Calculated properties

Within PET-OMat-S (machine-learned potential), Nb2CoIrSi2 (space group #115) (superlattice period 1 + 1) is found to have a bulk modulus of 186 GPa.
MoRh (space group #123) was studied in DFT-r2SCAN, where its computed band gap equals 0.0 eV. Experiment gives MoRh (phase not stated) a band gap of 0 eV (a metal, no gap).
Within DFT (LDA), WFePt2 (space group #123) is found to have an E_f of -0.2 eV/atom.
PdCuTe2Se2 (space group #10) (superlattice period 1 + 1) was studied in DFT-HSE06, where its density of states within about 0.4 eV of the Fermi energy equals 0.372 states/eV per atom.
Mn2AlIn (space group #123) was studied in DFT-PBEsol, where its E_f equals 0.1 eV/atom.
Within DFT-HSE06, SnS2 (space group #122) is found to have a computed band gap of 3.0 eV. As measured, SnS2 (2H polytype, hexagonal layered, P-3m1) has a band gap of 2.25 eV (single crystal, 300 K, FTIR optical absorption).
Within DFT-PBEsol, SrYLuH8 (space group #47) (superlattice period 1 + 1) is found to have a cell volume per atom of 14 Å³ per atom.
Within DFT-r2SCAN, PtAuAl (space group #65) (superlattice period 1 + 1) is found to have a cell volume per atom of 16 Å³ per atom.
AlInSe2 (space group #123) (superlattice period 1 + 1) was studied in RPA@r2SCAN, where its E_f equals -0.5 eV/atom.
L12 TiZn3 was studied in DFT-PBEsol, where its E_f equals -0.2 eV/atom.
Within DFT-PBEsol, NaLaNiCuAs2 (space group P-6m2) (2 + 2 superlattice) is found to have a density of states within about 0.4 eV of the Fermi energy of 0.528 states/eV per atom, a G_VRH of 35.06 GPa, a Young's modulus E in the Hill approximation of 86.97 GPa, a stiffness matrix element C11 of 157.2 GPa, a stiffness matrix element C12 of 68.55 GPa and a stiffness matrix element C13 of 25.73 GPa.
Within rev-vdW-DF2, RbTlF2 (space group Pmmn) (2 + 2 superlattice) (remark: doubtful) is found to have an orientationally averaged effective hole mass (harmonic average) of 1.708 m_0.
Na2Cu2BrClI2 (space group #156) (superlattice period 1 + 1) was studied in DFT-PBEsol, where its cell volume per atom equals 29 Å³ per atom.
Within DFT-r2SCAN, AlGa (space group #38) (superlattice period 3 + 3) is found to have a mean Al–neighbor distance (8 nearest neighbors) of 2.765 angstrom.
Within TASK, PbSnSe2 (space group #160) is found to have a computed band gap of 1.1 eV.
Within PET-OMat-S (machine-learned potential), SrCaMgH6 (space group #164) (superlattice period 2 + 2) is found to have a cell volume per atom of 11 Å³ per atom.
Cd2SeS (space group #156) (superlattice period 2 + 2) was studied in DFT-PBEsol, where its cell volume per atom equals 26 Å³ per atom.
AlInB4 (space group Pmmm) (1 + 1 superlattice) was studied in PET-OMAD-S (machine-learned potential), where its cell volume per atom equals 10 Å³ per atom.
Within DFT (LDA), Li2Se2AsPS2 (space group Pm) (3 + 3 superlattice) is found to have a cell volume per atom of 18 Å³ per atom.
Within DFT-HSE06, K4ZnCdPbSn (space group #8) is found to have a cell volume per atom of 38 Å³ per atom.
Within BLYP, ZrTiMn2Co2 (space group #44) (superlattice period 1 + 1) is found to have a net magnetization of 0.3 μB/atom.
Cr3Si-type Mo3Al was studied in DFT (LDA), where its computed band gap equals 0.0 eV. In experiments on Mo3Al (Pm-3n), the band gap is 0 eV (a metal, no gap).
Within DFT-HSE06, MgCdZnHgSe4 (space group #6) (superlattice period 2 + 2) is found to have a volumetric mass density of 5.549 g/cm3, an average nearest-neighbor distance of 2.553 angstrom, an a-axis lattice constant of 8.487 angstrom, a b of 4.234 angstrom, a cell length c of 11.97 angstrom and a conventional unit cell angle β of 90.09 degrees.
Within DFT-PBEsol, Eu4As2O (space group #139) is found to have a cell volume per atom of 24 Å³ per atom. Measurements on it find a volume of 26.57 Å³/atom (diffraction).